Simulation summary

Within DFT-PBE, Fe2 Sb2 Y1 (I4/mmm) is found to have a N(E) within ~0.2 eV of EF of 0.689 states/eV per atom, a spin polarisation in the vicinity of the Fermi level of -45.06 % and a maximum spin magnetic moment on a single atom of 2.598 μ_B. Within DFT-PBE, magnetite (ferroferric oxide) (Fd-3m) is found to have a N(E) within ~0.4 eV of EF of 0.468 states/eV per atom, a spin polarisation in the vicinity of the Fermi level of -77.81 % and a maximum spin magnetic moment on a single atom of 3.436 μ_B. In the lab, it shows an ordered moment of 3.6 μB (single crystal, for Fe, 298 K, B (octahedral) site, possibly 1.2% Ti, room temperature uncertain). Al12 Cu1 Ir3 (Pmm2) (under 10 GPa pressure) was studied in DFT-PBE, where its cell volume per atom equals 15 Å³ per atom. Within PBE+D3(BJ), Al1 As2 B1 (P-3m1) is found to have a N(E) within ~0.2 eV of EF of 0.337 states/eV per atom. Within PET-OMAD-S (machine-learned potential), Ca2TiSiO6 (P4/mmm) (P4/mmm order with 67% unlike pairs) is found to have a total-energy difference E − E(ordered Fm-3m) of 26.95 meV atom⁻¹. Within DFT-r2SCAN, thiospinel CuTi2S4 (Fd-3m) (+1% biaxial strain in the (001) plane) is found to have a crystal density of 3.809 g/cm³, a mean nearest-neighbor separation of 2.307 Å, a d_min(Cu–first shell) of 2.252 Å, a longest Cu bond length in the first coordination shell of 2.252 Å and an out-of-plane strain normal to (001) of -1.075 %. Na2H2OTe (Pm) (-3% uniaxial strain along [010]) was studied in HSE06@PBE, where its theoretical bandgap equals 2.2 eV. Within DFT-PBE, a 2D sheet of indium(III) telluride (using the Sb2Te3 cell parameters) (remark: doubtful) is found to have a N(E) within ~0.2 eV of EF of 0.393 states/eV per atom. A 2D sheet of Ge5 S4 Se4 Sn3 (biaxially strained in plane by +1%) was studied in DFT (LDA), where its harmonic average of the effective mass of holes over crystal directions equals 0.221 mₑ. NbSi2 (Fm-3m) was studied in r2SCAN+rVV10 (remark: doubtful: it includes the strain energy of another functional's geometry), where its enthalpy of formation equals 0.4 eV per atom. Experimentally, NbSi2 (P6222) has a formation enthalpy of -138.2 kJ/mol, or -0.4774 eV/atom. Within DFT-PBE, face-centered cubic zirconium is found to have a cell volume per atom of 23 Å³ per atom. When Zr (Im-3m) is measured, the volume is 23.72 Å³/atom (diffraction). Within DFT-PBEsol, Nb1 Se4 V1 (Cmmm) is found to have a theoretical bandgap of 0.0 eV. Nb1 Si4 W1 (C2/m) (uniaxially strained by +1.5% along [010], zero transverse strain) was studied in DFT-PBE, where its mean nearest-neighbor separation equals 2.666 Å, its d_min(W–first shell) equals 2.660 Å and its longest W bond length in the first coordination shell equals 2.685 Å. Within PET-OMAD-S (machine-learned potential), Ba1 O8 Sr2 Ti1 W1 (R3m) is found to have a lowest Γ-point phonon frequency excluding acoustic modes (imaginary reported as negative) of -72.97 cm⁻¹. Co1 Ge1 (Pm-3m) (treated as non-magnetic) was studied in DFT (LDA) (remark: doubtful: it includes the strain energy of another functional's geometry), where its energy relative to the ferromagnetically initialized state equals 25.40 meV per Co atom. C1 P1 Ti1 W1 (R3m) was studied in DFT-PBEsol, where its crystal density equals 9.146 g/cm³, its mean nearest-neighbor separation equals 2.215 Å, its unit cell dimension a equals 3.136 Å, its length of lattice vector c equals 17.57 Å and its avg. NN distance at the P site (6 neighbors) equals 2.567 Å. Within SevenNet-0 (machine-learned potential), Cd1 Zn11 (Pmm2) (remark: without LO-TO splitting) is found to have a highest phonon wavenumber at q = 0 (without LO–TO splitting) of 170 cm⁻¹. Hg3 S2 Te1 (P3m1) was studied in DFT (LDA), where its crystal density equals 7.957 g/cm³, its mean nearest-neighbor separation equals 2.565 Å, its unit cell dimension a equals 4.263 Å, its length of lattice vector c equals 10.52 Å and its avg. NN distance at the Hg site (4 neighbors) equals 2.623 Å. Co1 F6 K2 Pd1 (P4/mmm) was studied in DFT-PBEsol (remark: doubtful: a missing or small moment may come from starting with too little spin, or none), where its magnetic moment equals 0.3 Bohr magnetons per atom. Within LDA (VWN), Ag1 Au1 Bi2 K4 (C2/m) (biaxially strained by +1% in the (100) plane) is found to have an average electron effective mass of 0.19 mₑ. Cu1 Mo1 Ni1 Ru1 (F-43m) was studied in PET-OMat-S (machine-learned potential), where its lowest Γ-point phonon frequency excluding acoustic modes (imaginary reported as negative) equals 166.9 cm⁻¹. PbTiO3 (R3m) was studied in GW (G0W0@PBE), where its theoretical bandgap equals 3.6 eV. Within PET-OMat-S (machine-learned potential), Ge1 Ni1 Ru1 Si1 (P21) (-1% axial strain in the [010] direction) is found to have a ΔE vs. the undeformed cell of 0.668 meV atom⁻¹ and a σ (uniaxial, tension positive) of -1.703 GPa. hcp scandium (P63/mmc) (under 3 GPa pressure) was studied in DFT-PBE, where its cell volume per atom equals 23 Å³ per atom. Measurements on Sc (P63/mmc) at ambient pressure find a volume of 24.97 Å³/atom (diffraction). Within DFT-r2SCAN, LiAuS2 (P1) (remark: doubtful: it includes the strain energy of another functional's geometry) is found to have a total-energy difference E − E(ordered C2/c) of 41.47 meV atom⁻¹. Ge1 Hf1 O8 Si2 (I-4m2) was studied in DFT-PBEsol, where its harmonic average of the effective mass of holes over crystal directions equals 2.066 mₑ. Within SevenNet-0 (machine-learned potential), Ag2 Au2 S1 Se1 (Amm2) is found to have a compression modulus of 30 GPa. Within DFT-PBEsol, Hf3 O8 Zr1 (P1) (biaxially strained by +0.5% in the (001) plane) is found to have a cell volume per atom of 11 Å³ per atom. Within DFT-HSE06, Al1 In3 P4 (R3m) is found to have a theoretical minimum direct energy gap of 1.922 eV. As measured, Al1 In3 P4 (alloy, P63mc) has a band gap of 2.05 eV (nanostructure, 300 K, cathodoluminescence). H1 I1 Li2 O1 (Pnma) (+3.6% [100]/[010] shear strain) was studied in PET-MAD-S 1.6+D3(BJ) (machine-learned potential) (remark: doubtful: it relaxed to a cell whose proportions differ from the given one's by over 8%), where its ΔE vs. the undeformed cell equals 0.115 meV atom⁻¹ and its σ_shear equals 0.092 GPa. Co1 Cu5 Sn6 (R-3) was studied in DFT-PBE, where its unit cell dimension a equals 7.123 Å, its length of lattice vector c equals 15.43 Å, its crystal density equals 8.004 g/cm³, its mean nearest-neighbor separation equals 2.572 Å, its d_min(Cu–first shell) equals 2.524 Å and its longest Cu bond length in the first coordination shell equals 2.757 Å. Within PET-OMAD-S (machine-learned potential), Si3Sb4 (P63/m) is found to have a GH of 9.73 GPa, a modulus of elasticity (Hill average) of 26.79 GPa, an elastic stiffness c11 of 43.53 GPa, an elastic stiffness c12 of 31.34 GPa, an elastic stiffness c13 of 30.79 GPa and an elastic stiffness c33 of 51.98 GPa.